Simulation summary

diplatinum silicide [P-62m] (-1.2% biaxial strain in the (0001) plane) was studied in DFT-PBEsol, where its D(E) averaged from about 0.2 eV below to about 0.2 eV above E_F equals 0.204 states/eV per atom, its E_strained − E_unstrained equals 2.316 meV atom⁻¹ and its half-trace of the in-plane stress tensor (compression negative) equals -2.289 GPa.

In5ScN6 [Pmm2] was studied in B3LYP, where its theoretical energy gap equals 1.5 eV.

CdSiO3 [Pmn21] was studied in DFT-PBE, where its average electron effective mass equals 0.43 m_e.

ZrMoS5 [Pm] (at 2 GPa) was studied in DFT-PBE (remark: doubtful: the cell's symmetry or starting geometry may have kept it from a lower structure), where its lattice parameter along the a axis equals 4.738 angstrom, its b equals 4.511 angstrom, its unit-cell parameter c equals 7.568 angstrom, its crystal density equals 3.568 g/cm³, its ⟨d_NN⟩ equals 2.367 angstrom and its shortest Mo–neighbor distance in the first coordination shell equals 2.190 angstrom.

Within DFT (LDA), Ba2FeNbO6 [P4/mmm] (remark: not the ground state; doubtful: it includes the strain energy of another functional's geometry) is found to have an enthalpy of formation of -2.9 eV per atom.

HfCrN2 [P-6m2] (on the lattice of HfTiN2) was studied in DFT-PBEsol, where its ⟨d_NN⟩ equals 2.161 angstrom and its ⟨d⟩ from the Cr site to its 6 NNs equals 2.138 angstrom.

BiRuO3 [R3c] (-2.4% biaxial strain in the (0001) plane) was studied in DFT-PBE, where its average volume per atom equals 12 Å3/atom.

Within DFT-PBEsol, Ce3Ga [Pm-3m] is found to have an enthalpy of formation of -0.2 eV per atom.

MgZnSe2 [P6_3mc] was studied in MACE-MPA-0+D3(BJ) (machine-learned potential), where its enthalpy of formation equals -1.0 eV per atom.

Within DFT-PBEsol, Al3As2Sb [P3m1] (+1.5% biaxial strain in the (10-10) plane, other dimensions held) is found to have a theoretical direct band gap of 0.462 eV.

Within DFT-PBEsol, PtNi3SiGe3 [Pm] (on the lattice of CoNi3SiGe3) is found to have a D(E) averaged from about 0.2 eV below to about 0.2 eV above E_F of 0.296 states/eV per atom.

Within rSCAN, a two-dimensional structure of TiSnSe4 (remark: doubtful) is found to have a D(E) averaged from about 0.2 eV below to about 0.2 eV above E_F of 0.176 states/eV per atom.

Within DFT (LDA), germanium monohydride [P4_2/mmc] is found to have a D(E) averaged from about 0.2 eV below to about 0.2 eV above E_F of 0.285 states/eV per atom and an average Fermi velocity of 11.41 10⁵ m/s.

When unstrained Li2CaSiO4 (I-42m) is measured, the volume is 10.33 Å³/atom (diffraction). lithium calcium orthosilicate [P3_121] (-1.2% uniaxial strain along [0001]) was studied in DFT-PBEsol, where its average volume per atom equals 11 Å3/atom.

Within DFT-PBEsol, Al2GaP3 [P3m1] is found to have an average volume per atom of 21 Å3/atom.

NaBiS2 [R-3m] (+1.5% biaxial strain in the (0001) plane) was studied in DFT-PBEsol, where its average volume per atom equals 24 Å3/atom.

CoAgZn2 [P4/mmm] (-1% biaxial strain in the (001) plane) was studied in DFT-PBE (remark: doubtful), where its D(E) averaged from about 0.2 eV below to about 0.2 eV above E_F equals 0.568 states/eV per atom.

Within PET-MAD-S 1.6 (machine-learned potential), CaGa2As2 [R-3m] is found to have an average volume per atom of 23 Å3/atom.

Within PET-OMat-S (machine-learned potential), TiNbPt4Al2 [P4/mmm] is found to have a min. optical phonon freq. at Γ (imag. as negative) of 40.68 1/cm.

Within DFT-PBEsol, Ga7AlP3As5 [Pm] (-2% biaxial strain in the (001) plane) (remark: doubtful) is found to have an average electron effective mass of 0.21 m_e.

A two-dimensional structure of gallium monotelluride was studied in PBE+D3, where its ionization potential equals 5.3 eV.

Within DFT-PBEsol, LaMg2 [Fd-3m] (on the lattice of LaAl2) is found to have a D(E) averaged from about 0.2 eV below to about 0.2 eV above E_F of 0.647 states/eV per atom.

Within DFT-PBEsol, a two-dimensional structure of HfTaS2Te2 (+0.5% biaxial strain in its plane) is found to have a work function Φ of 4.6 eV.

Within PET-OMAD-S (machine-learned potential), CaTi4P6O24 [R-3] (+2.25% uniaxial strain along [0001]) is found to have an average volume per atom of 13 Å3/atom.